- AlB2-type ZrB<sub>2</sub> (P6/mmm): optB88-vdW bulk modulus 237 GPa; vs experimental value: bulk modulus = 218 GPa
- Ti2Ga (P63/mmc): r²SCAN volume 16.2 Å³ per atom; vs experimental value: volume = 16.15 Å³/atom (diffraction)
- weissbergite (TlSbS<sub>2</sub>) (P-1): r²SCAN volume 28.0 Å³ per atom; vs experimental value: volume = 26.66 Å³/atom (diffraction)
- thenardite-type Cd<sub>2</sub>SiO<sub>4</sub>: HSEsol lattice constant a 5.970 Å, lattice constant b 9.759 Å, lattice constant c 11.735 Å; vs experimental value: a = 6.011 Å (single crystal, single-crystal X-ray diffraction, on the paper's own axes)
- HgIn2Te4 (I-42m): PBEsol isotropic shear modulus 14.6 GPa, isotropic Young's modulus 37.3 GPa, isotropic Poisson's ratio 0.279, elastic constant C11 41.2 GPa, elastic constant C12 26.0 GPa, elastic constant C13 20.3 GPa; vs experimental value: C11 = 43.1 GPa (defect stannite, single crystal, 77 K, ultrasonic), C12 = 25.4 GPa (defect stannite, single crystal, ultrasonic pulse superposition), C13 = 21.8 GPa (defect stannite, single crystal, 77 K, ultrasonic)
- layered lithium cobalt oxide (R-3m, No. 166): BLYP lattice constant a 2.880 Å, lattice constant c 14.181 Å; vs experimental value: a = 2.817, c = 14.059 Å (powder)
- C1 Cr2 Ga1 (P6<sub>3</sub>/mmc): revPBE volume 11.4 Å³ per atom
- Nb2CAs MAX phase (P63/mmc): optB86b-vdW volume 14.3 Å³ per atom
- L21 Fe<sub>2</sub>MnSi: PET-OMATPES (a learned potential that was trained on r²SCAN), at its own relaxed structure and not DFT's formation energy -0.18 eV per atom
- B2 Ca1 O8 Si2 (Pnma): revPBE lattice constant a 8.230 Å, lattice constant b 7.862 Å, lattice constant c 8.923 Å; vs experimental value: a = 8.037, b = 7.722, c = 8.757 Å (298 K, diffraction, on the paper's own axes)
- spinel CdFe2O4 (Fd-3m): r²SCAN+D3 formation energy -1.53 eV per atom; vs experimental value: formation enthalpy = -1069.8 kJ/mol
- Ca1 Mg1 Si1 (Pnma): HSE06+D3 theoretical least direct gap 0.20 eV; vs experimental value: band gap = 0.26 eV (photoemission)